DFT results

Calculations on Pb2ZrSnO6 (Amm2, No. 38) (at a pressure of 3 GPa) with DFT (r2SCAN) yield a volume per atom of 14.0 Å³ per atom.

With DFT-PBEsol, we obtain for NbWAl6 (P4/mmm, No. 123) (at a pressure of 8 GPa) a volume per atom of 14.5 Å³ per atom.

With PET-MAD-S 1.6 (machine-learned potential), we obtain for ordered Na0.8Li0.2Br (I4/mmm, No. 139) (under uniaxial strain of -1% in the [001] direction) a volume per atom of 25.1 Å³ per atom.

Calculations on BC8 Ge (at a pressure of 2 GPa) with GFN1-xTB (tight binding) yield a volume per atom of 21.9 Å³ per atom. Measurements on Ge (Fd-3m) at ambient pressure find a volume of 22.63 Å³/atom (298 K, diffraction).

Calculations on RuWCN (P-6m2, No. 187) (at a pressure of 6 GPa) with DFT-PBEsol yield a volume per atom of 9.8 Å³ per atom.

Calculations on Li2CdSiS4 (I-4, No. 82) (under uniaxial strain of -2% in the [001] direction) with DFT (r2SCAN) yield a volume per atom of 20.9 Å³ per atom.

With PET-OMat-S (machine-learned potential), we obtain for CrNbCSi (R3m) (-0.8% biaxial strain in the (0001) plane) a volume per atom of 12.6 Å³ per atom.

Calculations on CuSe (Pmmn, No. 59) with DFT (LDA) yield a volume per atom of 17.0 Å³ per atom. When CuSe (P63/mmc) is measured, the volume is 19.31 Å³/atom (diffraction).